Calculated properties

Pt2SeBr2 (space group C2/c, No. 15) was studied in evGW0, where its calculated band gap equals 1.70 eV. VWC2 (space group R3m, No. 160) was studied in DFT-r2SCAN, where its formation energy per atom equals -0.34 eV per atom. Within DFT-r2SCAN, LuPdGe (space group Pnma, No. 62) is found to have a volume of 18.5 Å3/atom. Pb2SnIF5 (space group Cm) was studied in optB86b-vdW, where its layer exfoliation energy equals 25.4 meV/Å². Within DFT-HSE06, NaTl4O2Br (space group C2/c) is found to have a calculated band gap of 1.20 eV. FeOCl (iron oxychloride) (space group Pmmn, No. 59) was studied in r2SCAN+U, where its volume equals 17.2 Å3/atom. Experiment gives it a volume of 16.47 Å³/atom (diffraction). Within DFT-r2SCAN, MoOs5Si4 (space group P4/mmm, No. 123) is found to have a formation energy per atom of -0.29 eV per atom. Within DFT-r2SCAN, Ta3C2N (space group P6_3/mmc, No. 194) is found to have a formation energy per atom of -0.89 eV per atom. NaBaSb (space group P-62m) was studied in DD-r2SCANH with spin-orbit coupling, where its offset of the lowest direct gap above the band gap computed with DD-r²SCANH equals 0.00 eV. KMnCrF6 (space group F-43m, No. 216) was studied in DFT-PBE, where its magnetization M equals 0.00 μB per atom. P2TeO7 (space group P2_1, No. 4) was studied in DFT-HSE06, where its calculated smallest direct gap equals 5.79 eV. Within DFT-HSE06, Mg2HgZnPo4 (space group I-42m, No. 121) is found to have a calculated smallest direct gap of 0.61 eV. BaVMnH6 (space group Ima2, No. 46) was studied in DFT-r2SCAN, where its maximum magnetic moment on an individual atom equals 3.54 μB, its magnetization equals 0.00 T and its energy change from FM to the most stable non-FM ordering equals -259.3 meV per magnetic atom. Within r2SCAN+rVV10, PdCl2 (palladium(II) chloride) (space group C2/c, No. 15) is found to have a magnetization M of 0.00 μB per atom. Ba5Ir5Ga (space group Amm2) was studied in DFT-r2SCAN, where its density ρ equals 8.86 g cm⁻³, its cohesive energy Ec equals 4.75 eV per atom and its DOS at the Fermi level equals 0.43 per eV per atom. GdRh (space group Pm-3m) was studied in DFT-PBE, where its magnetization M equals 0.00 μB per atom. When GdRh (phase not stated) is measured, the saturation moment per atom is 3.3 μB (4.2 K).